First-principles data

1. monoclinic ZrS3 (#11), under +2% of biaxial strain in the (001) plane: hybrid DFT (HSE06) computed largest gap near E_F 2.131 eV, computed highest occupied to lowest unoccupied eigenvalue gap 2.131 eV [observed: unstrained ZrS3 (P21/m): band gap = 2.0 eV (roughly, at an unstated temperature)]
2. Bi2Te2Se, neutral Bi-on-Te antisite in a sheet, under -1% of biaxial strain in its plane, 35-atom cell: DFT (LDA) (remark: doubtful) workfunction 5.48 eV
3. pseudobrookite MgTi2O5, (001) slab, 15.0 Å film: PW91 (remark: doubtful: it includes the strain energy of another functional's geometry) surface energy 1.08 J/m^2
4. triclinic CuSnF6 (#2), neutral vacant Cu site, 32-atom cell, from the pure elements: DFT (PBEsol) E_f 4.32 eV
5. trigonal HfZrVN3 (#156), substitutional Ti impurity at the Zr site, 1 in 4: DFT (PBEsol) lattice parameter along the a axis 3.108 Å, cell parameter along the c axis 7.455 Å, average distance from the dopant site to its 6 nearest neighbors 2.192 Å
6. GaN, (110) film, about 8 Å thick, with Al for the outermost Ga: LAK computed lowest direct band-gap energy E_dir 2.401 eV
7. α-LiAlO2 (R-3m), (11-20) surface, 7.0 Å film: HSE06@PBE computed lowest direct band-gap energy E_dir 4.914 eV
8. monoclinic TiGe2O6 (#5), (001) slab, 5.8 Å film: revPBE (remark: doubtful: it includes the strain energy of another functional's geometry) surface energy 1.38 J/m^2